First-principles data

## CrCo2Ge in P4/mmm, (110) biaxial strain, ε = +0.8%
r2SCAN results
V/N: 11.6 Å³ per atom

## C17H15NO4 in P1, at 3 GPa
rVV10 results
V/N: 8.2 Å³ per atom
experiment: C17H15NO4 (P1) at ambient pressure: volume 10.02 Å³/atom (293 K, diffraction)

## LiZrIrSn in P4/nmm
PET-OMAD-S (machine-learned potential) results
V/N: 17.2 Å³ per atom

## Al7Sb5As2 in R3m
PET-OMAD-S (machine-learned potential) results
V/N: 27.3 Å³ per atom

## TaNiSi2 in Cmcm
r²SCAN+rVV10 results
V/N: 13.5 Å³ per atom

## Mn2CoGe in F-43m, under 4 GPa pressure
HSE06 results
remark: doubtful: the run may have ended in a false, metastable or unconverged electronic or spin state
V/N: 13.1 Å³ per atom

## C26H16Se2 in P2/c
r²SCAN+D3(BJ) results
V/N: 10.6 Å³ per atom

## Ti3SbO2 in P-3m1
r2SCAN results
V/N: 12.9 Å³ per atom

## K4CdAs2 in R-3m
PBEsol results
V/N: 37.4 Å³ per atom
experiment: volume 38.42 Å³/atom (diffraction)

## HfCrN in P4/nmm, +1% uniaxial strain along [001]
r2SCAN results
V/N: 11.9 Å³ per atom

## ZrVCu2Sn4 in P4mm
HSE12s results
V/N: 18.8 Å³ per atom

## MoMnIr2 in P4/mmm
MACE-MPA-0 (machine-learned potential) results
V/N: 14.1 Å³ per atom

## Mn2Hf3Si4 in C2/m
PBEsol results
V/N: 14.9 Å³ per atom

## Co2Si3Ge in Pn-3m
PBEsol results
V/N: 12.9 Å³ per atom

## Co2AuSn in P4/mmm
PET-OMat-S (machine-learned potential) results
V/N: 14.7 Å³ per atom

## zinc(II) selenide in R-3m
LDA results
V/N: 23.9 Å³ per atom
experiment: ZnSe (F-43m): volume 22.76 Å³/atom (diffraction)

## Pd7Ge in Fm-3m
GFN1-xTB (tight binding) results
V/N: 15.3 Å³ per atom

## Mg2Y3Ga in P-3m1
HSE06 results
V/N: 25.6 Å³ per atom

## CdSiS in P3m1
r²SCAN+rVV10 results
V/N: 21.7 Å³ per atom

## GaBPAs in R3m, (0001) biaxial strain, ε = +2.4%
LDA results
V/N: 17.3 Å³ per atom

## Mo2Re2S7Se in P3m1, at 0.5 GPa
r²SCAN+D3(BJ) results
V/N: 18.0 Å³ per atom

## zinc telluride in R3m
TM results
V/N: 27.8 Å³ per atom
experiment: ZnTe (F-43m): volume 28.22 Å³/atom (diffraction)

## SiSn in P6_3mc
GFN1-xTB (tight binding) results
V/N: 27.5 Å³ per atom

## TiWMoCo in Imm2, +1% [010] uniaxial strain
HSE06 results
V/N: 14.9 Å³ per atom

## Pb6S2SeTe3 in Pmmm, +1.5% biaxial strain in the (001) plane
HSE06 results
V/N: 32.0 Å³ per atom

## CrSn2TaO8 in Immm
PBEsol results
V/N: 11.5 Å³ per atom

## Zr4S2Se5Te in P3m1, -0.5% biaxial strain in the (0001) plane
r²SCAN+D3(BJ) results
V/N: 25.2 Å³ per atom

## Ba2CoPtN in P4/mmm, under 4 GPa pressure
PBEsol results
V/N: 20.8 Å³ per atom

## MgCoNi3O8 in R-3m, +1.5% biaxial strain in the (11-20) plane
PBEsol results
V/N: 10.2 Å³ per atom

## Sc5Ge3 in P6_3/mcm
PET-OMAD-S (machine-learned potential) results
V/N: 19.5 Å³ per atom

## SiGeC2 in P3m1, under 8 GPa pressure
MS0 results
V/N: 10.7 Å³ per atom

## In6S2OSe6 in Imm2
SevenNet-0 (machine-learned potential) results
V/N: 29.6 Å³ per atom